{"formula": "SrLa2WO7", "sg": "P21/c", "xc": "r2SCAN", "electrons per atom (filled shells, O 2p)": 4.9, "band centre from the valence band top (filled shells, O 2p) [eV]": -1.90}
{"formula": "Pt6CuGa intermetallic", "sg": "P4/mmm", "xc": "r2SCAN", "quadrupole coupling size (Ga) [MHz]": 2.07, "highest NQR line (Ga) [MHz]": 1.03}
{"formula": "B18CSi4Y", "sg": "C2/m", "xc": "HSE06", "calculated band gap [eV]": 2.10}
{"formula": "MnGa2O4", "sg": "Fd-3m", "xc": "r2SCAN+U", "gap slope with pressure [meV/GPa]": 18.9, "calculated gap slope with log volume [eV]": -3.50, "calculated least direct gap slope with log volume [eV]": -3.58, "log moment slope with log volume": 0.04, "hydrostatic bulk modulus [GPa]": 186}
{"formula": "La6PdZn2 intermetallic", "sg": "P-62m", "xc": "r2SCAN", "magnetic moment [μB/atom]": 0.01}
{"formula": "V5Ru2Ir", "sg": "I4/mmm", "case": "193Ir Mössbauer spectrum", "xc": "r2SCAN", "isomer shift against Ir metal (Ir) [mm/s]": 2.06}
{"formula": "PbInAlCl6", "sg": "P312", "xc": "r2SCAN+rVV10", "formation energy [eV/atom]": -1.47}
{"formula": "C6IrK3N6", "sg": "Pbcn", "xc": "r2SCAN", "volume [Å³/atom]": 18.9, "experiment": "volume = 18.91 Å³/atom (296 K, diffraction)"}
{"formula": "Cs3K2AuSb2", "sg": "R-3m", "xc": "r2SCAN+rVV10", "mean Bader charge (Cs) [e]": 0.68, "mean Bader charge (K) [e]": 0.73, "mean Bader charge (Au) [e]": -0.80, "mean Bader charge (Sb) [e]": -1.35}
{"formula": "potassium sodium indium bromide (K3Na2InBr6)", "sg": "C2/m", "xc": "r2SCAN+rVV10", "mean Bader basin volume (K) [Å³]": 21.6, "mean Bader basin volume (Na) [Å³]": 10.3, "mean Bader basin volume (In) [Å³]": 30.6, "mean Bader basin volume (Br) [Å³]": 44.6}
{"formula": "MnTaMoO6", "sg": "P42nm", "xc": "r2SCAN+U", "bulk over shear modulus": 2.17, "longitudinal sound speed [km/s]": 6.66, "transverse sound speed [km/s]": 3.56, "mean sound speed [km/s]": 3.97, "Debye temperature [K]": 523, "minimum lattice thermal conductivity [W/(m K)]": 1.5}
{"formula": "lanthanum platinum antimonide (LaPt3Sb)", "sg": "I4mm", "xc": "HSE06", "calculated band gap [eV]": 0.00}
{"formula": "zirconium vanadium phosphide (ZrV5P3)", "sg": "P21/m", "xc": "r2SCAN", "states at the Fermi level [per eV per atom]": 0.43}
{"formula": "CaFeLaO6V", "sg": "Pc", "xc": "r2SCAN+U", "bulk over shear modulus": 2.08, "longitudinal sound speed [km/s]": 7.39, "transverse sound speed [km/s]": 4.00, "mean sound speed [km/s]": 4.46, "Debye temperature [K]": 588, "minimum lattice thermal conductivity [W/(m K)]": 1.7}
{"formula": "ordered Mg1.5Zn4.5Ag", "sg": "Immm", "xc": "r2SCAN", "volume [Å³/atom]": 16.8}
{"formula": "C3Ga2N3Ti8", "sg": "P-3m1", "xc": "r2SCAN", "colour CIELAB (L*)": 79, "colour CIELAB (a*)": 2, "colour CIELAB (b*)": 8, "colour CIELAB (C*)": 8}